Computed values

Compound & Space group & Case & experimental value & Functional & Remark & Result \\
\hline
cubic Nb$_3$Ir & Pm$\bar{3}$n, no. 223 & point defect $\mathrm{Pt_{Ir}}$, on 1 of 8 sublattice sites & - & AM05 & - & electronic DOS in a window of about ±0.4 eV centered on the Fermi energy 0.801 states/eV per atom \\
rhombohedral ScZr$_3$Ru$_4$ & R$\bar{3}$m, no. 166 & (10$\bar{1}$0) slab, d$_{slab}$ = 6.6 Å & - & r2SCAN+SOC & - & workfunction 3.46 eV \\
La2NSeF & C2/m & - & - & LDA & - & calculated bandgap 1.90 eV \\
orthorhombic ordered Bi$_2$S$_{1.5}$Se$_{1.5}$ & Pmc2$_1$, no. 26 & (010) slab, d$_{slab}$ = 11.5 Å & - & HSEsol & - & calculated bandgap 1.97 eV \\
orthorhombic BaSr$_2$Ga$_2$Si$_2$ & Immm, no. 71 & (010) slab, d$_{slab}$ = 12.1 Å & - & PBEsol & - & γ$_{surf}$ 0.93 J/m² \\
tetragonal ordered CsMg$_{0.5}$Cd$_{0.5}$P & P$\bar{4}$m2, no. 115 & point defect $\mathrm{Ag_{Cd}}$, on 1 of 8 sublattice sites & - & LDA & - & substitution energy E$_{sub}$ 0.94 eV \\
full-Heusler MnCo$_2$Ge & - & point defect $\mathrm{Cd_{Mn}}$, with 25% cadmium & - & HSE06 & - & electronic DOS in a window of about ±0.4 eV centered on the Fermi energy 0.337 states/eV per atom; near-E$_F$ spin polarization -19.61 %; net spin magnetic moment per cell 19.63 μB; maximum site-projected spin moment 3.656 μB \\
Cs2In2As2O & C2/m & S substituting for As, 1 in 8 & - & r2SCAN+SOC & - & calculated maximum gap around the Fermi energy 1.032 eV; calculated electronic gap between occupied and empty levels 0.000 eV \\
rhombohedral CuGePSe & R3m, no. 160 & point defect $\mathrm{Sb_{Se}}$, on 1 of 13 sublattice sites & - & LDA & - & electronic DOS in a window of about ±0.4 eV centered on the Fermi energy 0.249 states/eV per atom \\
A15 V$_3$Al & - & - & - & r²SCAN & - & electronic DOS in a window of about ±0.4 eV centered on the Fermi energy 1.204 states/eV per atom; near-E$_F$ spin polarization -14.04 %; maximum site-projected spin moment 0.461 μB \\
monoclinic Si$_2$C$_3$ & Cm, no. 8 & neutral point defect $\mathrm{V_{C}}$ (site 3 of 6), Si-rich environment, 50 atoms per supercell & - & vdW-DF3-opt1 & - & energy of formation 3.68 eV \\
monoclinic VMo$_3$Ge$_5$Si$_3$ & Pm, no. 6 & - & - & r²SCAN & - & electronic DOS in a window of about ±0.4 eV centered on the Fermi energy 0.258 states/eV per atom \\
orthorhombic bismuth metasilicate & Cmc2$_1$, no. 36 & point defect $\mathrm{Ge_{Si}}$, on 1 of 4 sublattice sites & - & GW (G₀W₀@HSE06) & - & calculated maximum gap around the Fermi energy 4.443 eV; calculated electronic gap between occupied and empty levels 4.443 eV \\
orthorhombic Ca$_3$Mg$_2$In$_3$ & Immm, no. 71 & - & - & mBEEF & doubtful: it includes the strain energy of another functional's geometry & formation energy per atom -0.35 eV per atom \\
antiperovskite MgCo$_3$C & - & point defect $\mathrm{In_{Mg}}$, with 12.5% indium & - & r2SCAN+rVV10 & - & electronic DOS in a window of about ±0.4 eV centered on the Fermi energy 0.767 states/eV per atom; near-E$_F$ spin polarization -18.52 %; net spin magnetic moment per cell 20.92 μB; maximum site-projected spin moment 1.004 μB \\
Ag3Sn & - & (100) film, about 9 Å thick ({11-20} on the underlying hexagonal axes), with Cu for the outermost Ag & - & HSE06 & doubtful & electronic DOS in a window of about ±0.2 eV centered on the Fermi energy 0.370 states/eV per atom \\
monoclinic Ag$_2$HgSnSeSTe$_2$ & Cm, no. 8 & - & - & OFR2 & doubtful: it includes the strain energy of another functional's geometry & mixing energy relative to Ag$_2$HgSnSe$_2$Te$_2$ and Ag$_2$HgSnS$_2$Te$_2$ in the Fmm2 structure -1.167 meV atom⁻¹ \\
orthorhombic Mn$_3$Pt$_2$Ni$_5$ & Pmmm, no. 47 & (110) slab, d$_{slab}$ = 6.3 Å & - & r²SCAN & - & electronic DOS in a window of about ±0.2 eV centered on the Fermi energy 0.648 states/eV per atom; near-E$_F$ spin polarization -55.84 %; maximum site-projected spin moment 4.056 μB \\
Ru$_2$PtGa$_3$ & - & (010) film, ~13 Å thick ({110} of the parent cubic lattice), outermost Ru replaced by Fe & - & PBEsol & - & workfunction 4.55 eV \\
D022 tantalum trialuminide & - & point defect $\mathrm{Sn_{Ta}}$, on 1 of 9 sublattice sites & - & optB88-vdW & - & electronic DOS in a window of about ±0.4 eV centered on the Fermi energy 0.299 states/eV per atom \\
Ti2W & P21/m & (010) surface, 6.7 Å film & - & r2SCAN+SOC & doubtful: it includes the strain energy of another functional's geometry & γ$_{surf}$ 2.32 J/m² \\
monoclinic magnesium metagermanate & P2$_1$/m, no. 11 & - & MgGeO3 (Pbca): optical gap = 5.68 eV (polycrystal, 295 K, diffuse reflectance) & LDA & - & calculated lowest direct band-gap energy E$_{dir}$ 3.455 eV \\
trigonal ordered Cd$_{0.25}$Zn$_{0.75}$Se$_{0.75}$Te$_{0.25}$ & P3m1, no. 156 & - & - & PBEsol & - & incompressibility 55 GPa \\
Nb5WC3N3 & P3m1 & - & - & optB88-vdW & - & electronic DOS in a window of about ±0.4 eV centered on the Fermi energy 0.384 states/eV per atom \\
W3TeO12 & R-3 & - & - & PBEsol & doubtful & electron effective mass 0.61 m_e \\
triclinic Cu$_3$Ta$_2$O$_8$ & P$\bar{1}$, no. 2 & - & - & HSE06 & not the ground state & G$_H$ 59.81 GPa; Hill Young's modulus E$_H$ 154.0 GPa; maximum site-projected spin moment 0.765 μB; ν$_{VRH}$ 0.288; longitudinal sound speed in the polycrystalline material 5.189 km s⁻¹; speed of sound (shear waves, polycrystal) 2.833 km s⁻¹ \\
monoclinic In$_3$Se$_2$S & C2/m, no. 12 & point defect $\mathrm{I_{S}}$, on 1 of 6 sublattice sites & - & rVV10 & - & calculated electronic gap between occupied and empty levels 0.000 eV \\
LiSO3F & C2/m & - & - & mBEEF & - & calculated lowest direct band-gap energy E$_{dir}$ 6.951 eV \\
trigonal LaCrP$_2$O$_8$ & P$\bar{3}$, no. 147 & point defect $\mathrm{Ge_{P}}$, on 1 of 6 sublattice sites & - & PBEsol & - & calculated maximum gap around the Fermi energy 1.992 eV; calculated electronic gap between occupied and empty levels 0.000 eV \\
cubic ordered V$_3$As$_{0.75}$P$_{0.25}$ & Fm$\bar{3}$, no. 202 & - & - & SevenNet-0 (machine-learned potential) & - & incompressibility 172 GPa \\
tetragonal FeCoSn$_4$ & I422, no. 97 & neutral point defect $\mathrm{V_{Co}}$, calculated in a cell of 24 atoms & - & PBEsol & - & electronic DOS in a window of about ±0.4 eV centered on the Fermi energy 0.724 states/eV per atom; near-E$_F$ spin polarization -22.82 %; net spin magnetic moment per cell 3.262 μB; maximum site-projected spin moment 1.408 μB \\
monoclinic Y$_3$Pd$_8$Au & Cm, no. 8 & point defect $\mathrm{Ag_{Pd}}$ (site 4 of 4), on 1 of 24 sublattice sites & - & HSE06 & - & electronic DOS in a window of about ±0.4 eV centered on the Fermi energy 0.282 states/eV per atom \\